DFT results

HSE06 predicts that Y_Sc (site 2 of 2) in ScAl2N3 (space group Cm) (site fraction 1/6) has a computed widest gap near the Fermi level of 4.602 eV and a computed gap between filled and empty levels of 4.602 eV.
PBE0-1/3 gives O_i^{×} in oxide argyrodite Li6PO5Br (52 atoms per supercell) a computed widest gap near the Fermi level of 4.876 eV, a computed gap between filled and empty levels of 3.674 eV, a net spin moment of the cell of 2 μB and a largest spin moment on one atom of 1.416 μB.
PBEsol predicts that Be_Zn in InGaZnO4 (space group R3m) (site fraction 1/7) has a computed widest gap near the Fermi level of 1.388 eV and a computed gap between filled and empty levels of 1.388 eV. In the lab, undoped InGaZnO4 (R-3m) shows a band gap of 3.27 eV (powder, optical gap).
HSE12s gives a neutral Ga-on-In antisite (site 2 of 2) in In3GaN4 (space group R-3m) (32-atom cell) a computed widest gap near the Fermi level of 1.191 eV and a computed gap between filled and empty levels of 1.191 eV.
DD-r2SCANH predicts that Te substituting for Se in MgCd3S2Se2 (space group Amm2) (1 in 8) has a computed widest gap near the Fermi level of 2.465 eV and a computed gap between filled and empty levels of 2.465 eV.
HSE06 gives majindeite (Mg2Mo3O8) a computed widest gap near the Fermi level of 1.901 eV and a computed gap between filled and empty levels of 1.901 eV.
HSEsol gives Ti_Ge in stannite Cu2ZnGeS4 (site fraction 1/4) a computed widest gap near the Fermi level of 1.719 eV and a computed gap between filled and empty levels of 1.719 eV. In experiments on undoped Cu2ZnGeS4 (stannite, I-42m), the band gap is 2.25 eV (300 K, direct).
HSE06 gives Sb_Te (site 1 of 5) in Pb7HgTe8 (space group Pmmm) (site fraction 1/16) a computed widest gap near the Fermi level of 0.246 eV and a computed gap between filled and empty levels of 0.000 eV.
DD-r2SCANH predicts that Se substituting for Cl in N5S5Cl (space group C2/c) (1 in 4) has a computed widest gap near the Fermi level of 1.776 eV, a computed gap between filled and empty levels of 1.776 eV, a net spin moment of the cell of 1 μB and a largest spin moment on one atom of 0.655 μB.
PBEsol+D3 gives S_Se (3-fold site) in a sheet of As2Se3 (site fraction 1/27) a computed widest gap near the Fermi level of 0.621 eV and a computed gap between filled and empty levels of 0.621 eV.
PBEsol predicts that V_Se^{×} (next to 1 Hg and 3 Zn) in Hg2Zn5Se2Te5 (space group P1) (28 atoms per supercell) (remark: doubtful: a label or description may not fit the structure that was computed) has a computed widest gap near the Fermi level of 0.636 eV and a computed gap between filled and empty levels of 0.636 eV.
HSE06 gives hexagonal MoSi2 a computed widest gap near the Fermi level of 0.568 eV and a computed gap between filled and empty levels of 0.568 eV.
SCAN+rVV10 predicts that As_Te in chalcopyrite AgAlTe2 (site fraction 1/16) has a computed widest gap near the Fermi level of 1.282 eV and a computed gap between filled and empty levels of 0.015 eV. Experimentally, undoped AgAlTe2 (I-42d) has a band gap of 2.27 eV (300 K, room-temperature measurement quoted from Tell et al.).
HSE06 predicts that Rb2Zn2OS2 (space group C2/m) has a computed widest gap near the Fermi level of 3.505 eV and a computed gap between filled and empty levels of 3.505 eV.
PBEsol+D3(BJ) gives Cl substituting for O in Ba2MgB2O6 (space group R-3m) (1 in 24) a computed widest gap near the Fermi level of 3.104 eV and a computed gap between filled and empty levels of 1.160 eV.
BLYP+D3 predicts that Lu_Ca in ilmenite-type CaSnO3 (doped with 12.5% lutetium) has a computed widest gap near the Fermi level of 2.938 eV and a computed gap between filled and empty levels of 0.000 eV. When undoped CaSnO3 (R-3) is measured, the band gap is 4.4 eV (powder, optical absorption).